Computed values

tetragonal Li$_5$Hg$_2$Bi$_5$ (P4mm) | r2SCAN+rVV10 | volume: 23 A^3/atom
alpha-Si$_3$N$_4$ | DFT-HSE06 | volume: 10 A^3/atom [lab value: volume 10.49 Å³/atom (diffraction)]